We ran DFT (PBEsol) on Co7Al in Fm-3m (-0.75% uniaxial strain along [001]) and found that its magnetic moment per atom is 1.2 Bohr magnetons per atom.

We ran vdW-DF on Zn2AuPtSr2Si4 in C222 and found that its formation enthalpy is -0.5 eV atom⁻¹.

When Zn2LaP2 in I4/mmm (on the lattice of LaCu2P2) is calculated with DFT (PBEsol), the average DOS within approximately ±0.2 eV of the Fermi level is 0.354 states/eV per atom, the ħω_p (directional average) is 5.523 eV, the ħω_p,ab is 4.400 eV, the Drude ħω_p (c-axis component) is 7.266 eV, the ⟨ρλ⟩ (orientational average) is 12.51 10⁻¹⁶ Ω m² and the in-plane ρλ product is 18.85 10⁻¹⁶ Ω m².

When TaNSe in C2/m is calculated with DFT (PBEsol), the formation enthalpy is -0.7 eV atom⁻¹.

When CuAgYMg in F-43m is calculated with DFT (PBEsol), the lowest ω_opt(Γ) (< 0 if imaginary) is 78.04 cm^-1 and the electron mean free path λ (300 K) is 4.088 nm.

When Ta2AlLuO8 in Cmmm is calculated with DFT (PBEsol), the vt (polycrystal) is 3.427 km s⁻¹ and the ΘD (elastic) is 504.2 K.

When anhydrite II (calcium sulphate) (-1.6% uniaxial strain along [100]) is calculated with r2SCAN meta-GGA, the longest S–X distance (X = first-shell neighbor) is 1.479 Å and the average Poisson strain is 0.233 %.

When La2Ni3PdAs4 in C222 is calculated with PBEsol+DMFT, the largest long-lived d-shell local moment in the paramagnetic state is 0.058 μ_B, the maximum instantaneous local moment of a d shell is 0.977 μ_B and the quasiparticle mass enhancement is 1.186.

We ran r2SCAN+D3(BJ)-ATM on Sr2ScBiO6 in R-3 (remark: doubtful) and found that its orientationally averaged effective hole mass (harmonic average) is 3.093 m_0.

When ZnSn2PbSe2S2 in Cm is calculated with PBEsol0+SOC, the volume is 26 Å3/atom.

We ran r2SCAN meta-GGA on In2LuTe2S2 in Cm and found that its lowest ω_opt(Γ) (< 0 if imaginary) is 15.05 cm^-1.

Measurements on GaKGeSe4 (monoclinic) find a band gap of 2.32 eV. When GaKGeSe4 in I-4 is calculated with HSE06 hybrid DFT, the theoretical Eg is 3.1 eV.

We ran MS-PBEl on PdTa4 in Fmmm and found that its theoretical Eg is 0.0 eV.

When Ga2B2P3Sb in R3m is calculated with HISS, the theoretical minimum direct band gap is 1.636 eV.

When AgAlSe2 (I-42d) is measured, the band gap is 2.55 eV. We ran LDA (VWN) on silver aluminum diselenide (AgAlSe2) in P4_2/m and found that its theoretical minimum direct band gap is 2.660 eV.

When Al4Cu3Ru in P4/mmm is calculated with HISS, the average DOS within approximately ±0.2 eV of the Fermi level is 0.152 states/eV per atom.